Simulation summary

Q: What does r2SCAN, Reuss's bound at 300 K give for orthorhombic OsB2 (space group No. 59)?
A: The bulk modulus is 309 GPa.
When it is measured, the bulk modulus is 365 GPa (X-ray diffraction under pressure).

Task: estimate the B3LYP result for BaMn2P2 (space group No. 139).
Answer: bulk modulus 48 GPa

Task: estimate the rev-vdW-DF2 result for C15 HfV2.
Answer: bulk modulus 152 GPa
When it is measured, the bulk modulus is 117 GPa (sound velocity).

Q: What does MS2 give for Ti3GeC2 MAX phase?
A: The bulk modulus is 191 GPa.
Experiment gives Ti3GeC2 (P63/mmc) a bulk modulus of 179 GPa (anvil cell compression).

Q: What does HSEsol give for Ti2GaN MAX phase?
A: The bulk modulus is 189 GPa.
In the lab, it shows a bulk modulus of 189 GPa (powder, synchrotron XRD in a diamond anvil cell to 50 GPa).

Task: estimate the r2SCAN+D3, Reuss's bound, as under hydrostatic pressure result for Li2B4O7 (space group No. 110).
Answer: bulk modulus 41 GPa

Task: estimate the PBE result for Ce7Ni3 (space group P63mc).
Answer: bulk modulus 51 GPa
When it is measured, the bulk modulus is 24.6 GPa (at room temperature, by x-ray diffraction under pressure, on a powder).

Q: What does HSEsol give for hexagonal LuMnO3 (space group No. 185)?
A: The bulk modulus is 188 GPa.

Task: estimate the r²SCAN result for Cr2AlC MAX phase (space group P63/mmc).
Answer: bulk modulus 168 GPa
As measured, Cr2AlC (P63/mmc) has a bulk modulus of 138 GPa (sound velocities).

Q: What does AM05 give for corundum-type Ti2O3?
A: The bulk modulus is 228 GPa.
In the lab, it shows a bulk modulus of 207.6 GPa (adiabatic).

Task: estimate the revPBE+D3, under hydrostatic pressure result for wolframite-type MgWO4 (space group P2/c).
Answer: bulk modulus 139 GPa
In experiments on it, the bulk modulus is 160 GPa (wolframite, powder, high-pressure x-ray diffraction).

Q: What does rVV10 give for BaMnF4 (space group Cmc21)?
A: The bulk modulus is 55 GPa.

Task: estimate the LDA, Reuss's bound, as under hydrostatic pressure result for dolomite CaMg(CO3)2 (space group R-3).
Answer: bulk modulus 103 GPa
Experiment gives it a bulk modulus of 94.9 GPa (dolomite, ordered, single crystal, ultrasonic).

Q: What does B3LYP give for MnB4 (space group No. 14)?
A: The bulk modulus is 268 GPa.
When it is measured, the bulk modulus is 254 GPa (monoclinic, Peierls-distorted, synchrotron powder X-ray diffraction in diamond anvil cell).

Task: estimate the AM05 result for EuF2 (space group Fm-3m).
Answer: bulk modulus 70 GPa
Experimentally, EuF2 (Fm-3m) has a bulk modulus of 64.4 GPa (fluorite, single crystal, 300 K, adiabatic, from single-crystal constants, ultrasonic pulse).

Q: What does r²SCAN give for tetragonal BaWO4?
A: The bulk modulus is 64 GPa.
In experiments on it, the bulk modulus is 52 GPa (scheelite, 300 K, powder x-ray diffraction under pressure).